Simulation summary

1. N (space group P42/mnm): B1WC calculated minimum direct band gap 8.884 eV; vs expt.: N2 (Pa-3): optical gap 8.5 eV (film, 6 K, VUV absorption)
2. Li2Ga2O3Te (space group C2): LDA calculated minimum direct band gap 1.840 eV
3. AgCu2GaSe4 (space group I-42m): mTASK N(E) within ~0.2 eV of E_F 0.654 states/eV per atom
4. CdZn3SSe3 (space group Cm): r2SCAN D_calc 5.148 g/cm³, mean nearest-neighbor separation 2.423 Å, lattice constant a 13.40 Å, b-axis lattice constant 4.020 Å, c lattice constant 7.024 Å, lattice parameter β (conventional cell) 100.0 deg
5. AcInOTe2 (space group P4/nmm): MS2 harmonic mean of the directional hole effective masses 0.379 m_e
6. HgCr2O4 (space group I41/amd): LDA calculated minimum direct band gap 0.642 eV
7. MgAu2SnS4 (space group P-42m): PBEsol lowest q = 0 optical phonon frequency ν_opt (minus sign if imaginary) -37.07 cm⁻¹
8. C2Cl4N3P (space group Cmcm), uniaxially strained by -3% along [001], zero transverse strain: LDA calculated energy band gap 3.69 eV
9. Cr2Rh3 (space group I4/mmm), +4.5% shear, axes [110] and [001]: OFR2 calculated energy band gap 0.00 eV
10. LuNbO4 (space group I4_1/amd): HSE06 formation enthalpy -3.21 eV atom⁻¹
11. Cs3AlF6 (space group I4/mmm): r2SCAN median optical excitation energy 14.31 eV
12. InSiO3 (space group P-31m), uniaxial [1-100] strain of -1%: PET-OMAD-S (machine-learned potential) strain energy per atom 0.703 meV/atom, stress along the uniaxial loading direction (positive for tension) -1.689 GPa